First-principles data

PET-MAD-S 1.6 (machine-learned potential) gives BaZnPb6 (space group P4/mmm) a ΔH_f of -0.17 eV/atom.
DFT-PBEsol predicts that B20 MnSi (space group #198) (-0.5% biaxial strain in the (110) plane) has a mean atomic volume of 11.2 Å³/atom. Experimentally, unstrained MnSi (P213) has a volume of 11.82 Å³/atom (diffraction).